Simulation summary

## TaMn4Au (F-43m, no. 216)
DFT (PBEsol) results
average volume per atom: 12.5 Å³/atom

## BaAg2SiSe2Te2 (Fmm2, no. 42), +1% uniaxial strain parallel to [001]
DFT (PBEsol) results
average volume per atom: 28.1 Å³/atom

## Zn5CdGeO8 (Immm)
rSCAN results
average volume per atom: 10.8 Å³/atom

## CTe2 (Pa-3)
DFT-LDA results
average volume per atom: 30.6 Å³/atom

## Pd5Pt4 (C2/m, no. 12)
r2SCAN meta-GGA results
average volume per atom: 15.1 Å³/atom

## Re4CrSi3 (I4/mcm, no. 140)
r2SCAN meta-GGA results
average volume per atom: 13.1 Å³/atom

## MgY2 (I4/mmm), +1.5% biaxial strain in the (100) plane
r2SCAN meta-GGA results
average volume per atom: 30.2 Å³/atom

## LuPd3Au (P1, no. 1), P1 ordering, 44% unlike pairs
DFT (PBEsol) results
average volume per atom: 16.6 Å³/atom

## CdZn3Se4 (I-42m, no. 121)
r2SCAN meta-GGA results
average volume per atom: 24.1 Å³/atom

## Cs2TaOBr5 (I4mm, no. 107), pressure: 3 GPa
HSE06 hybrid DFT results
average volume per atom: 30.0 Å³/atom

## YIn2Ga2P5 (Immm, no. 71)
DFT (PBEsol) results
average volume per atom: 19.3 Å³/atom

## Cr5B3 (I4/mcm, no. 140), ε_biax = -0.75% in the (001) plane
DFT (PBEsol) results
average volume per atom: 8.8 Å³/atom
experiment: unstrained Cr5B3 (I4/mcm): volume = 9.91 Å³/atom (diffraction)